InGa3Se4 [Cm], +2.25% uniaxial strain along [100] / PBE+D3(BJ) / volume: 26.2 Å³ per atom
LiNaO [P4/nmm], -0.8% biaxial strain in the (001) plane / PBEsol / volume: 10.0 Å³ per atom
rock-salt strontia / rev-vdW-DF2 / volume: 17.2 Å³ per atom [measured: volume = 17.19 Å³/atom (298 K, diffraction)]
orthorhombic NiCoRuSi6 [Imm2, #44] / PBE / volume: 13.7 Å³ per atom